Calculated properties

| Crystal | Symmetry | System | Method | Volume [A^3/atom] | measured |
|---|---|---|---|---|---|
| AgAuF$_{4}$ | No. 140 | - | rev-vdW-DF2 | 15.0 | volume 15.12 Å³/atom (diffraction) |
| NaLaFe4P4 | P4/mmm | no spin | r2SCAN+rVV10 | 14.6 | - |